1. Ga3P2As (#119), (100) face, d_slab = 7.8 Å: HSE06@PBE theoretical Eg (direct) 2.315 eV
2. WMoSe3Te (#12), ultrathin sheet, 1 layer thick: HSE06 theoretical Eg (direct) 1.773 eV
3. lithium bismuthate (#167), (11-20) face, d_slab = 8.2 Å: LDA (remark: doubtful: the gap is so narrow that the bands may be crossed or inverted) theoretical Eg (direct) 0.026 eV [measured: bulk LiBiO3 (Pccn): optical gap = 1.7 eV (diffuse reflectance)]
4. BaNCSCl (P21/m), (010) surface, 9.2 Å film: PBE0@PBE theoretical Eg (direct) 6.038 eV
5. CdZn2O3 (#44), (010) face, d_slab = 10.0 Å: PBEsol theoretical Eg (direct) 0.787 eV
6. PbMgSe2 (R-3m), (11-20) surface, 6.1 Å film: HSE06@PBE theoretical Eg (direct) 0.808 eV
7. HgTe (F-43m), (110) surface, 13.8 Å film: HSE06 theoretical Eg (direct) 0.923 eV [measured: bulk HgTe (F-43m): band gap = 0.0 eV (300 K)]
8. tin(IV) sulfide (#122), (110) face, d_slab = 11.7 Å: HSE06@PBE theoretical Eg (direct) 2.643 eV [measured: bulk SnS2 (CdI2 type (C6), P-3m1): smallest direct gap = 2.88 eV (direct transition, optical absorption)]
9. GaAlInP3 (#156), (11-20) face, d_slab = 5.9 Å: r2SCAN+D3(BJ)-ATM theoretical Eg (direct) 0.963 eV
10. InAgTe2 (#113), (100) face, d_slab = 14.7 Å: PBEsol theoretical Eg (direct) 0.787 eV [measured: bulk InAgTe2 (I-42d): smallest direct gap = 1.12 eV (300 K, absorption)]
11. SnSi2Ge3 (#119), (100) face, 4.0 Å layer with hydrogen surface passivation: HSE06 theoretical Eg (direct) 2.198 eV
12. Janus SnSSe: LDA theoretical Eg (direct) 1.086 eV
13. wurtzite boron nitride: revPBE theoretical Eg (direct) 8.351 eV [measured: BN (hexagonal (layered), P63/mmc): smallest direct gap = 6.42 eV (film, 300 K, photocurrent excitation spectroscopy)]
14. Ga2TeSe (P3m1), sheet, 4 layers: HSE06@PBE theoretical Eg (direct) 1.224 eV [measured: GaTe0.5Se0.5 (alloy, monoclinic, C2/m): band gap = 1.8 eV (nanostructure, photoluminescence)]
15. Al3AsSb2 (#44), (010) face, d_slab = 12.7 Å: r2SCAN theoretical Eg (direct) 1.385 eV
16. PtSSe (#11): PBEsol (remark: doubtful: the gap is so narrow that the bands may be crossed or inverted) theoretical Eg (direct) 0.493 eV